| Crystal | Symmetry | Case | Functional | Remark | Magnetization M [Bohr magnetons per atom] | measured |
|---|---|---|---|---|---|---|
| CoCrV₂O₈ | C2/m | - | DFT-r2SCAN | - | 0.08 | - |
| LiMnO2 | P2/c | at 2 GPa | DFT-PBE | - | 0.00 | - |
| VNiP | F4̄3m | sheared by +2.4% between the [001] and [110] axes | DFT (LDA) | - | 0.58 | - |
| orthorhombic FeSe | Cmme | (001) biaxial strain, ε∥ = +1.5%, ε⊥ = 0 | DFT (LDA) | - | 0.00 | - |
| MnZn₂Te₃ | Cm | - | DFT-PBE | - | 0.00 | - |
| GdYAl₄ | F4̄3m | - | DFT-PBE | - | 1.27 | - |
| BaFeHfO₄ | I4mm | - | DFT (LDA) | - | 0.35 | - |
| Mg₂Mn₃AlS₈ | R3̄m | cell parameters taken from Mg₂Mn₃AlSe₈ | revPBE | - | 0.86 | - |
| WVS₄ | P6̄m2 | -1% biaxial strain parallel to (0001) | SCAN | - | 0.16 | - |
| MnB₄ | Immm | moments aligned ferromagnetically | DFT-PBE | - | 0.12 | - |
| Co₂Ni₂Al₃ | R3̄m | +1.2% biaxial strain parallel to (0001) | DFT-PBEsol | doubtful | 0.46 | - |
| V₂S₃Se | - | two-dimensional structure, biaxially strained in plane by +1% | DFT-r2SCAN | - | 0.33 | - |
| MnTe | P6₃/mmc | external pressure of 4 GPa | DFT-PBEsol | - | 0.00 | - |
| defect chalcopyrite MnGa₂S₄ | - | moments aligned ferromagnetically | DFT-PBE | - | 0.71 | - |
| LaMnZn₂ | P4/mmm | moments aligned ferromagnetically | PW91 | - | 0.80 | - |
| Ag2MnSiO4 | P-3m1 | +3% biaxial strain in the (0001) plane | PBE+D3(BJ) | - | 0.34 | - |
| Na₃TlCoO₃ | Cc | - | PBE+U | - | 0.38 | - |
| MnZnTe₂ | P4̄m2 | - | DFT-r2SCAN | - | 0.00 | - |
| NiFe | Pm3̄m | - | DFT (LDA) | - | 1.66 | NiFe (alloy, Fm-3m): saturation moment per atom 1.64 μB (magnetic induction) |
| RuNbO4 | I-4m2 | - | AM05 | - | 0.10 | - |
| MnB2ZrO6 | R-3 | on the lattice of MgB2ZrO6 | DFT-PBEsol | - | 0.50 | - |
| MoVS4 | P-3m1 | - | DFT-r2SCAN | - | 0.15 | - |
| antiperovskite Co₄N | - | sheared by +1.12% between the [001] and [110] axes | DFT-PBEsol | - | 1.26 | - |
| L12 Fe₃Ga | - | +1.5% uniaxial strain parallel to [001] | DFT (LDA) | - | 1.67 | - |
| FeCr₂S₂Se₂ | C2/m | (001) biaxial strain, ε∥ = +1.6%, ε⊥ = 0 | DFT-PBE | - | 0.29 | - |
| NiSnV₂O₈ | C2/m | - | DFT (LDA) | - | 0.17 | - |
| SrCr₂Si₂O₈ | P3̄c1 | - | DFT-r2SCAN | - | 0.00 | - |
| CaCu3Ti4O12 | Im-3 | +0.75% biaxial strain in the (001) plane | DFT-PBE | - | 0.15 | - |
| SbInNi₂O₆ | R3 | +2% biaxial strain parallel to (0001) | DFT-PBE | - | 0.00 | - |
| Rb3CoF5 | P4/mbm | - | PBE+U | - | 0.33 | - |
| Fe3Ni5 | Pmm2 | -1% biaxial strain in the (001) plane | DFT-PBE | - | 1.36 | - |
| NiBr₂ | - | two-dimensional structure, uniaxial strain εyy = +1%, y in-plane and ⊥ shortest lattice vector | DFT-PBE | - | 0.67 | - |